Compound, Symmetry, System, Theory, Remark, Result, expt.
(10-10)-oriented Ti2TaZn6 surface, "P6/mmm, #191", thickness t = 6.3 Å, hybrid DFT (HSE06), -, calculated band gap 0.0 eV, -
RuNi4Al5, C2/m, -, MACE-MPA-0 (machine-learned potential), -, volume 12 Å³ per atom, -
FeCoSn4, "I422, #97", "neutral Sn-on-Fe antisite, calculated in a cell of 24 atoms", vdW-DF-cx, doubtful, net spin moment of the cell 4.891 μB, -
SrMg2Y, P4/mmm, "neutral Y-on-Sr antisite, 32-atom cell, from the pure elements", r²SCAN+SOC, doubtful: it includes the strain energy of another functional's geometry, formation energy 0.1 eV, -
(110)-oriented Rh2ZnB surface, "Cmcm, #63", thickness t = 5.6 Å, hybrid DFT (HSE06), -, calculated band gap 0.0 eV, -
Ga7P2As4Sb, "Cm, #8", "neutral Ga-on-As antisite (site 4 of 4), supercell size: 42 atoms, reference: pure elements", optB88-vdW, doubtful: it includes the strain energy of another functional's geometry, formation energy 1.7 eV, -
(10-11)-oriented Ag2Al3 surface, "R-3m, #166", thickness t = 7.6 Å, DFT (r2SCAN), -, surface energy 1.0 J/m², -
La2AgSi3, "P-6m2, #187", "neutral O interstitial, supercell size: 24 atoms, reference: pure elements", DFT (r2SCAN), -, formation energy -3.8 eV, -
LaNi2SnP, "P4/nmm, #129", -, PBEsol+DMFT, -, largest lasting moment of a d shell in the paramagnet 0.108 μB; largest instantaneous moment of a d shell 1.003 μB; mass enhancement of the quasiparticles 1.274, -
PtNi3Si4, "P21/m, #11", "Sb substituting for Si (next to 6 Ni and 2 Si), 1/16 substitution", SevenNet-l3i5 (machine-learned potential), -, substitution energy 1.0 eV, -
PbCd3Se2Te2, "Pm, #6", "neutral Te-on-Pb antisite, supercell size: 32 atoms, reference: pure elements", mBEEF, doubtful: it includes the strain energy of another functional's geometry, formation energy 1.8 eV, -
MnCu4In, "P63mc, #186", -, DFT (PBEsol), -, density of states within about 0.4 eV of the Fermi level 0.370 states/eV per atom; spin polarisation near the Fermi level -6.17 %; largest spin moment on one atom 3.948 μB, "ordered moment = 4.5 μB (for Mn, at 22 K, by neutron diffraction)"